Computed values

10H-SiC (space group P3m1, trigonal), -0.5% biaxial strain in the (10-10) plane by PET-OMat-S (machine-learned potential) -> volume per atom 10.4 Å^3/atom [observed: unstrained SiC (P3m1): volume 10.34 Å³/atom (diffraction)]